Relaxed structures from a DFT study of Cl on Sb's site in AlSb (F-43m); neutral, Cl relaxed off the site, like an interstitial beside a vacancy

They can include metastable forms, forms that only their symmetry keeps from distorting, and reference structures, such as a clean host or a free molecule. Many lattices were held, and may come from another functional.

A supercell with the defect (32 Al, 1 Cl and 31 Sb atoms), relaxed in r2SCAN:
64
Lattice="0 12.3673 0 -12.3673 0 0 0 0 12.3673" pbc="T T T"
Al -3.076 3.094 0.024
Al -9.812 3.316 0.539
Cl -10.827 0.419 1.549
Sb -1.532 4.688 1.513
Sb -10.827 7.709 1.55
Sb -7.656 10.734 1.513
Sb -4.642 1.55 1.551
Sb -7.753 4.689 1.594
Sb -4.642 7.682 1.555
Sb -1.633 10.734 1.59
Al -11.839 3.316 2.567
Al -3.018 0.091 3.113
Al -6.207 3.094 3.079
Al -3.092 6.151 3.111
Al -0.018 9.218 3.106
Al -6.102 9.275 3.12
Al -9.212 6.275 3.164
Al -9.22 12.063 3.161
Sb -1.286 1.712 4.38
Sb -7.807 1.522 4.569
Sb -10.781 4.69 4.625
Sb -4.591 10.885 4.637
Sb -4.643 4.603 4.651
Sb -1.572 7.707 4.668
Sb -7.67 7.797 4.704
Sb -10.868 10.729 4.723
Al -0.022 0.088 6.111
Al -2.994 3.045 6.089
Al -6.198 0.016 6.177
Al -9.296 3.094 6.17
Al -6.168 6.165 6.211
Al -0.013 6.151 6.186
Al -3.099 9.299 6.191
Al -9.257 9.271 6.273
Sb -10.826 1.55 7.734
Sb -4.643 1.58 7.736
Sb -7.73 4.605 7.738
Sb -1.555 4.604 7.736
Sb -10.826 7.682 7.738
Sb -4.644 7.749 7.738
Sb -1.548 10.886 7.686
Sb -7.741 10.884 7.782
Al -0.031 9.273 9.193
Al -3.09 0.016 9.292
Al -12.354 3.092 9.3
Al -9.272 6.15 9.289
Al -3.118 6.165 9.261
Al -6.192 9.299 9.28
Al -9.262 0.09 9.356
Al -6.289 3.047 9.383
Sb -10.788 10.734 10.741
Sb -4.643 4.605 10.824
Sb -10.873 4.688 10.849
Sb -7.715 7.707 10.807
Sb -1.616 7.799 10.765
Sb -4.697 10.885 10.832
Sb -1.479 1.521 10.898
Sb -7.999 1.714 11.09
Al -0.077 6.274 12.306
Al -3.185 9.274 12.349
Al -0.069 12.062 12.307
Al -6.268 0.091 12.357
Al -6.193 6.153 12.364
Al -9.273 9.222 12.361

A supercell with the defect (108 Al, 1 Cl and 107 Sb atoms), relaxed in r2SCAN:
216
Lattice="0 18.5509 0 -18.5509 0 0 0 0 18.5509" pbc="T T T"
Al -6.179 0.018 0.001
Al -9.296 3.092 0.011
Al -3.055 3.108 0.023
Al -12.387 6.196 0.003
Al -9.276 9.25 0.001
Al -15.462 9.296 0.003
Al -9.295 15.496 0.002
Al -15.994 3.313 0.535
Cl -17.005 0.409 1.546
Sb -4.61 1.548 1.541
Sb -7.73 4.624 1.546
Sb -1.518 4.703 1.511
Sb -4.634 7.719 1.534
Sb -17.005 7.754 1.546
Sb -13.895 10.827 1.549
Sb -7.73 10.795 1.546
Sb -1.564 10.827 1.543
Sb -17.005 13.877 1.546
Sb -10.787 13.888 1.54
Sb -13.838 16.892 1.513
Sb -7.73 17.028 1.546
Sb -10.849 1.548 1.551
Sb -13.942 4.703 1.581
Sb -10.826 7.719 1.559
Sb -4.673 13.888 1.553
Sb -1.621 16.892 1.579
Al -18.015 3.313 2.556
Al -9.28 0.018 3.09
Al -3.003 0.07 3.098
Al -12.404 3.108 3.069
Al -6.163 3.092 3.081
Al -9.281 6.163 3.095
Al -3.072 6.196 3.089
Al -15.407 6.286 3.144
Al -6.183 9.25 3.09
Al -18.548 9.296 3.089
Al -12.332 9.304 3.101
Al -15.445 12.355 3.105
Al -9.238 12.365 3.1
Al -3.113 12.353 3.099
Al -12.313 15.401 3.114
Al -0.012 15.387 3.103
Al -6.164 15.496 3.089
Al -15.404 18.232 3.146
Sb -1.245 1.688 4.336
Sb -14.012 1.529 4.54
Sb -7.719 1.556 4.629
Sb -10.844 4.623 4.639
Sb -4.602 4.627 4.619
Sb -16.97 4.703 4.61
Sb -7.725 7.702 4.642
Sb -1.544 7.754 4.636
Sb -4.655 10.806 4.646
Sb -7.712 13.944 4.638
Sb -10.819 17.013 4.637
Sb -4.592 17.053 4.615
Sb -13.87 7.804 4.681
Sb -17.002 10.827 4.656
Sb -10.785 10.831 4.657
Sb -13.894 13.89 4.658
Sb -1.569 13.883 4.66
Sb -17.039 16.892 4.713
Al -2.929 3.059 6.021
Al -12.418 0.006 6.133
Al -0.006 0.07 6.095
Al -15.482 3.108 6.146
Al -6.157 0.018 6.171
Al -9.282 3.085 6.175
Al -18.548 6.196 6.164
Al -12.359 6.193 6.192
Al -6.167 6.152 6.178
Al -15.449 9.304 6.218
Al -9.253 9.263 6.196
Al -3.101 9.27 6.192
Al -12.342 12.36 6.209
Al -6.179 12.382 6.184
Al -0.008 12.353 6.205
Al -15.437 15.401 6.237
Al -9.265 15.479 6.191
Al -3.087 15.485 6.178
Sb -4.552 1.574 7.643
Sb -17 1.548 7.702
Sb -10.852 1.537 7.7
Sb -13.913 4.623 7.707
Sb -7.725 4.617 7.725
Sb -1.527 4.627 7.694
Sb -16.993 7.719 7.726
Sb -10.804 7.72 7.748
Sb -4.639 7.708 7.731
Sb -7.718 10.83 7.734
Sb -1.554 10.806 7.747
Sb -10.808 13.931 7.743
Sb -4.633 13.936 7.725
Sb -13.915 17.013 7.732
Sb -7.716 17.032 7.725
Sb -1.523 17.053 7.684
Sb -13.894 10.831 7.767
Sb -17.012 13.887 7.764
Al -3.079 0.018 9.249
Al -6.145 3.072 9.237
Al -15.461 0.018 9.27
Al -9.282 0.014 9.268
Al -18.54 3.092 9.255
Al -12.375 3.085 9.269
Al -15.455 6.163 9.269
Al -9.265 6.162 9.285
Al -3.086 6.152 9.258
Al 0.002 9.25 9.275
Al -12.354 9.263 9.297
Al -6.18 9.268 9.272
Al -15.451 12.365 9.312
Al -9.268 12.373 9.283
Al -3.092 12.382 9.271
Al -18.548 15.496 9.256
Al -12.359 15.479 9.285
Al -6.181 15.478 9.273
Sb -13.922 1.556 10.832
Sb -7.73 1.562 10.822
Sb -1.537 1.556 10.811
Sb -17.005 4.624 10.822
Sb -10.826 4.617 10.826
Sb -4.633 4.617 10.817
Sb -13.909 7.702 10.826
Sb -7.73 7.724 10.822
Sb -1.55 7.702 10.817
Sb -17.005 10.795 10.822
Sb -10.817 10.83 10.833
Sb -4.642 10.83 10.81
Sb -13.914 13.944 10.839
Sb -7.73 13.935 10.822
Sb -1.546 13.944 10.804
Sb -17.005 17.028 10.822
Sb -10.826 17.032 10.835
Sb -4.634 17.032 10.808
Al -3.104 9.263 12.345
Al -0.008 12.365 12.33
Al -12.38 0.018 12.394
Al -6.176 0.014 12.374
Al 0.002 0.018 12.372
Al -15.47 3.092 12.388
Al -9.314 3.072 12.406
Al -3.083 3.085 12.374
Al -12.373 6.152 12.384
Al -6.194 6.162 12.357
Al -0.003 6.163 12.373
Al -15.46 9.25 12.367
Al -9.279 9.268 12.37
Al -12.367 12.382 12.371
Al -6.191 12.373 12.36
Al -15.462 15.496 12.387
Al -9.278 15.478 12.369
Al -3.1 15.479 12.357
Sb -17.01 1.548 13.941
Sb -4.608 1.537 13.943
Sb -13.932 4.627 13.95
Sb -7.734 4.617 13.918
Sb -1.547 4.623 13.936
Sb -17.018 7.719 13.917
Sb -10.82 7.708 13.912
Sb -4.656 7.72 13.896
Sb -13.905 10.806 13.896
Sb -7.742 10.83 13.909
Sb -1.566 10.831 13.876
Sb -16.999 13.888 13.879
Sb -10.827 13.936 13.919
Sb -4.651 13.931 13.9
Sb -7.743 17.032 13.918
Sb -1.545 17.013 13.911
Sb -10.908 1.574 14
Sb -13.936 17.053 13.96
Al -12.358 9.27 15.45
Al -6.205 9.263 15.446
Al -0.01 9.304 15.424
Al -15.451 12.353 15.437
Al -3.117 12.36 15.434
Al -0.022 15.401 15.405
Al -9.302 0.018 15.471
Al -3.041 0.006 15.51
Al -15.452 0.07 15.547
Al -18.528 3.108 15.496
Al -6.177 3.085 15.467
Al -15.462 6.196 15.478
Al -9.292 6.152 15.465
Al -3.1 6.193 15.45
Al -9.279 12.382 15.458
Al -12.372 15.485 15.464
Al -6.193 15.479 15.451
Al -12.53 3.059 15.622
Sb -16.972 16.892 16.93
Sb -7.74 1.556 17.014
Sb -10.858 4.627 17.024
Sb -4.616 4.623 17.005
Sb -17.04 4.703 17.034
Sb -7.734 7.702 17.001
Sb -13.916 7.754 17.008
Sb -1.589 7.804 16.962
Sb -17.008 10.827 16.987
Sb -10.804 10.806 16.997
Sb -4.675 10.831 16.986
Sb -13.891 13.883 16.983
Sb -7.748 13.944 17.006
Sb -1.566 13.89 16.985
Sb -4.64 17.013 17.006
Sb -10.868 17.053 17.028
Sb -1.448 1.529 17.103
Sb -14.215 1.688 17.307
Al -12.455 0.07 18.544
Al -6.178 6.163 18.547
Al -0.052 6.286 18.499
Al -3.127 9.304 18.541
Al -12.345 12.353 18.543
Al -6.221 12.365 18.543
Al -0.014 12.355 18.537
Al -15.447 15.387 18.539
Al -3.145 15.401 18.529
Al -0.054 18.232 18.496

A supercell with the defect (32 Al, 1 Cl and 31 Sb atoms), relaxed in HSE06 with r2SCAN's correction to the forces for the k-mesh:
64
Lattice="0 12.3073 0 -12.3073 0 0 0 0 12.3073" pbc="T T T"
Al -3.066 3.077 0.023
Al -9.76 3.309 0.535
Cl -10.771 0.442 1.539
Sb -4.622 1.539 1.544
Sb -1.527 4.664 1.5
Sb -4.619 7.643 1.544
Sb -10.774 7.669 1.542
Sb -7.617 10.681 1.502
Sb -7.712 4.667 1.594
Sb -1.625 10.678 1.588
Al -11.781 3.31 2.556
Al -3.004 0.091 3.1
Al -6.176 3.075 3.068
Al -3.079 6.118 3.092
Al -6.07 9.231 3.102
Al -0.015 9.169 3.092
Al -9.166 6.246 3.152
Al -9.165 12.001 3.152
Sb -1.283 1.707 4.359
Sb -7.768 1.513 4.555
Sb -4.621 4.579 4.628
Sb -10.727 4.668 4.608
Sb -1.565 7.663 4.642
Sb -4.569 10.832 4.616
Sb -7.632 7.765 4.682
Sb -10.816 10.678 4.699
Al -0.024 0.089 6.078
Al -2.982 3.03 6.06
Al -9.253 3.077 6.144
Al -6.167 0.015 6.151
Al -6.14 6.136 6.178
Al -0.016 6.119 6.158
Al -9.213 9.228 6.245
Al -3.082 9.25 6.158
Sb -1.539 10.832 7.645
Sb -10.777 1.539 7.697
Sb -4.622 1.573 7.699
Sb -7.693 4.582 7.7
Sb -1.551 4.58 7.7
Sb -10.774 7.643 7.698
Sb -4.622 7.708 7.697
Sb -7.706 10.833 7.749
Al -0.026 9.231 9.147
Al -3.074 0.016 9.243
Al -9.226 6.121 9.242
Al -3.103 6.136 9.216
Al -6.159 9.254 9.234
Al -9.219 0.092 9.314
Al -6.259 3.032 9.337
Al -12.297 3.075 9.254
Sb -1.605 7.763 10.707
Sb -10.735 10.682 10.696
Sb -1.478 1.513 10.844
Sb -4.622 4.582 10.771
Sb -10.82 4.663 10.792
Sb -7.676 7.669 10.754
Sb -4.67 10.831 10.779
Sb -7.958 1.706 11.036
Al -0.076 6.242 12.242
Al -0.078 12 12.244
Al -6.236 0.089 12.292
Al -6.163 6.122 12.304
Al -9.226 9.175 12.302
Al -3.166 9.228 12.289

A supercell with the defect (32 Al, 1 Cl and 31 Sb atoms), relaxed in PBEsol with r2SCAN's correction to the forces for the k-mesh:
64
Lattice="0 12.3379 0 -12.3379 0 0 0 0 12.3379" pbc="T T T"
Al -3.07 3.082 0.021
Al -9.795 3.282 0.541
Cl -10.796 0.457 1.542
Sb -4.627 1.532 1.542
Sb -1.52 4.666 1.505
Sb -10.796 7.678 1.542
Sb -4.627 7.661 1.542
Sb -7.628 10.706 1.494
Sb -7.734 4.666 1.58
Sb -1.626 10.706 1.591
Al -11.796 3.282 2.543
Al -2.997 0.098 3.11
Al -6.184 3.082 3.063
Al -3.077 6.134 3.095
Al -0.007 9.191 3.091
Al -6.078 9.257 3.108
Al -9.181 6.252 3.156
Al -9.185 12.03 3.152
Sb -1.262 1.732 4.347
Sb -7.783 1.521 4.555
Sb -4.627 4.592 4.631
Sb -10.758 4.666 4.604
Sb -1.565 7.69 4.649
Sb -4.573 10.866 4.623
Sb -7.647 7.787 4.691
Sb -10.845 10.706 4.71
Al -0.026 0.098 6.081
Al -2.978 3.037 6.062
Al -6.179 0.022 6.158
Al -9.275 3.082 6.154
Al -0.011 6.134 6.162
Al -6.149 6.152 6.188
Al -3.086 9.279 6.17
Al -9.23 9.257 6.26
Sb -10.796 1.532 7.711
Sb -4.627 1.583 7.711
Sb -7.707 4.592 7.711
Sb -1.547 4.592 7.712
Sb -10.796 7.661 7.711
Sb -4.627 7.73 7.711
Sb -1.538 10.866 7.657
Sb -7.715 10.866 7.765
Al -3.104 6.152 9.234
Al -0.023 9.257 9.162
Al -3.074 0.022 9.264
Al -9.227 0.098 9.341
Al -12.316 3.082 9.268
Al -9.242 6.134 9.26
Al -6.167 9.279 9.252
Al -6.275 3.037 9.36
Sb -1.606 7.787 10.732
Sb -10.747 10.706 10.713
Sb -4.627 4.592 10.791
Sb -10.833 4.666 10.819
Sb -7.689 7.69 10.773
Sb -4.681 10.866 10.8
Sb -1.47 1.521 10.868
Sb -7.991 1.732 11.076
Al -6.256 0.098 12.312
Al -6.176 6.134 12.327
Al -0.072 6.252 12.266
Al -9.246 9.191 12.331
Al -3.176 9.257 12.314
Al -0.068 12.03 12.27
